K2ZnCdSTe2 (space group Cm); evGW@r2SCAN; calculated band gap: 3.25 eV
GaBNP (space group P3m1); MN12-SX; calculated band gap: 1.26 eV
Pd5Ag3 (space group Cmmm), uniaxial strain ε = +0.8% along [010]; HISS; calculated band gap: 0.00 eV
Gd2MnNi2 (space group Immm); LDA+U; calculated band gap: 0.00 eV
MgAg2GeO4 (space group I-4); r2SCAN+D3(BJ)-ATM; calculated band gap: 0.82 eV
AlIn3Te4 (space group I422); r2SCAN; calculated band gap: 0.00 eV
SiSbTe3 (space group P2_1/m); HSE06; calculated band gap: 0.00 eV [experiment: SiSbTe3 (R-3): band gap 0.6 eV (powder, optical absorption edge)]
K2YO6I (space group Fm-3m), +3% isotropic strain within the (001) plane; TASK; calculated band gap: 3.24 eV
In4Sb3Bi (space group Amm2); r2SCAN+D3(BJ)+SOC (remark: doubtful: so small a gap may close between the k-points); calculated band gap: 0.03 eV
Cu5Ga (space group Cmmm); r2SCAN-L; calculated band gap: 0.00 eV
CaGeSeO6 (space group P312); GW (G₀W₀@PBE); calculated band gap: 5.35 eV
Cr3N (space group P6322); revTPSS; calculated band gap: 0.00 eV
NbC (space group Pm-3m); HSE06; calculated band gap: 0.00 eV [experiment: NbC (Fm-3m): band gap 0 eV (a metal, no gap)]
Hf3ZrSn2 (space group P-4m2), -1.5% isotropic strain within the (001) plane; HSE12s; calculated band gap: 0.00 eV
GeSi4C5 (space group I-4m2), same cell size and shape as SnSi4C5; HSE06; calculated band gap: 2.24 eV
LaYV2O8 (space group I-4), -2% isotropic strain within the (100) plane; HSE06; calculated band gap: 4.35 eV
Na2Li2ZrO4 (space group C2/m); HSE06; calculated band gap: 5.06 eV
Y2ZnIn (space group P4/mmm), -2.4% uniaxial strain along [001]; WC; calculated band gap: 0.00 eV
RbNaTe (space group P4/nmm); r2SCAN; calculated band gap: 2.54 eV
K2PbSTe (space group P2_1/m), [100], [010] shear strain component = +3.6%; r2SCAN; calculated band gap: 1.43 eV
Ti2VRh9 (space group P-3m1); HSE12s; calculated band gap: 0.00 eV
GaAl3AsSb3 (space group P3m1); optB88-vdW; calculated band gap: 0.00 eV
MnPd2Pb (space group Fm-3m), on the lattice of MnPd2Sn; r2SCAN+rVV10; calculated band gap: 0.00 eV
Ba4RhAsBr2 (space group P2/m); HSE06; calculated band gap: 1.25 eV
BiInO3 (space group Cm); LDA; calculated band gap: 1.95 eV
Cd2Hg2ZnS5 (space group R3m), +0.75% biaxial strain in the (0001) plane; DD-RSH-CAM; calculated band gap: 1.45 eV
W2V2Si3Ge (space group Pm), same cell size and shape as W2Ti2Si3Ge; LDA; calculated band gap: 0.00 eV
CsNa5Bi2 (space group P3m1); HSE03; calculated band gap: 0.00 eV
Ta2AgPdAl2 (space group C2/m), on the lattice of Ta2CuPdAl2; HSE06; calculated band gap: 0.00 eV
Ti4SiC2S (space group P-6m2); BEEF-vdW; calculated band gap: 0.00 eV
Cu5Sn (space group P2/m); TASK; calculated band gap: 0.00 eV [experiment: Cu5Sn (phase not stated): band gap 0 eV (metallic, no gap)]
AlB3N4 (space group P-43m), under 8 GPa pressure; HSE06; calculated band gap: 5.06 eV